Calculated properties

MACE-MPA-0 (machine-learned potential) predicts that TaNbMo2Ni12 in Pmm2 (ε_biax = -2.25% in the (001) plane) has an atomic volume of 11.9 Å^3/atom.

PBE gives GeSb2Se4 in I-4m2 (at 1 GPa) an atomic volume of 26.1 Å^3/atom.

PBE gives CuPdNiGa in F-43m (at p = 5 GPa) an atomic volume of 12.7 Å^3/atom.

GFN1-xTB (tight binding) predicts that Cu5FBr4 in I4/mmm has an atomic volume of 19.6 Å^3/atom.

PBEsol predicts that ordered Hf0.25Ti0.75O2 in C222 has an atomic volume of 12.0 Å^3/atom.

PET-OMat-S (machine-learned potential) gives AlCu3 in Pmm2 an atomic volume of 12.5 Å^3/atom.

vdW-DF-cx predicts that antifluorite Mg2Ge in Fm-3m has an atomic volume of 22.1 Å^3/atom.

MACE-MPA-0 (machine-learned potential) gives ordered Hf0.4Zr0.6O2 in I4/mmm (ε_biax = -1.5% in the (001) plane) an atomic volume of 10.9 Å^3/atom.

PBE predicts that TiVO4 in Cm ([010] axis strained uniaxially by +3%) has an atomic volume of 12.0 Å^3/atom.

rigid-ion Morse (force field) gives Ba3ZrTi2O9 in Pmm2 (remark: doubtful) an atomic volume of 13.5 Å^3/atom.

PBE gives Sc4PO4Cl in C2/m an atomic volume of 16.6 Å^3/atom.

rev-vdW-DF2 gives clausthalite (PbSe) an atomic volume of 29.4 Å^3/atom. Experiment gives it a volume of 28.67 Å³/atom (298 K, diffraction).

EAM (force field) predicts that Cu2Al3 in Immm ([100] axis strained uniaxially by +0.8%) has an atomic volume of 13.3 Å^3/atom.

PBE predicts that Pd5AuSn2 in Pmm2 (at p = 2.5 GPa) has an atomic volume of 16.6 Å^3/atom.

PBEsol predicts that PbNi2O3 in Cmmm (at p = 2 GPa) (remark: doubtful) has an atomic volume of 13.0 Å^3/atom.

PET-OMat-S+D3(BJ) (machine-learned potential) predicts that HfSn3S3Se5 in Pm has an atomic volume of 24.4 Å^3/atom.